Calculated properties

According to derived from HSE06, and from the study of a defect (r2SCAN, against HSE06's band edges), an arsenic dopant on a silicon site in CdP4Si2Zn in I-4 has a formation energy of the ionised donor at the conduction-band bottom of 2.22 eV. At the PBEsol ΔSCF, scaled to measurement level, Al9Gd6NO23Si in C2 (site: Gd1) shows an estimated energy of Ce³⁺'s lowest 4f-5d absorption of 2.13 eV. According to r2SCAN meta-GGA, Co4Si2Sr in P4/nmm has a bulk modulus of 52 GPa. According to r2SCAN meta-GGA, InO4Ta in P4/m has a magnetic moment of 0.00 μB/atom. According to r2SCAN meta-GGA, HfTi5C4 in C2/m has a calculated band gap of 0.00 eV. At the HSEsol level, LiMg7Hg23BS32 in Cm shows a volume of 23.7 Å³/atom. According to r2SCAN+rVV10, HgCdIn4Se8 in F-43m has a bulk modulus of 63 GPa. According to r2SCAN meta-GGA, the AgCl32Cs15I16Pd8(101) surface in Cm has a surface energy of 0.12 J/m2. At the r2SCAN+rVV10 level, the Br6CsIn3(010) surface in Pnnm shows a surface energy of 0.15 J/m2. At the r2SCAN meta-GGA level, Mg4PoSe3 in R-3m shows a magnetic moment of 0.00 μB/atom. At the r2SCAN meta-GGA level, the neutral strontium vacancy in Al3O6Sr2 in I-43m (remark: unsure) shows a change of the net moment by a vacancy of 0.00 μB. According to r2SCAN meta-GGA, Mg3O16Pt4Zn5 in Cm has a calculated band gap of 1.29 eV. At the r2SCAN meta-GGA level, Ir2Ru3V in P1 shows a root-mean-square Fermi velocity of 3.86 10⁵ m/s, a plasma frequency along a of 4.49 eV, a plasma frequency along b of 4.51 eV and a plasma frequency along c of 3.30 eV. According to r2SCAN+D4, AsNbO5 in P4/n has a density of 4.74 g/cm³ and an energy above competing phases of -51 meV/atom. According to HSE06 hybrid DFT, LiO6WYYb in P2_1 has a calculated band gap of 1.31 eV. According to r2SCAN meta-GGA, KRh8Sb5 in P4/mmm has a density of 8.65 g/cm³, an energy above competing phases of 19 meV/atom, a cohesive energy of 4.50 eV/atom and a states at Fermi level of 0.39 per eV per atom.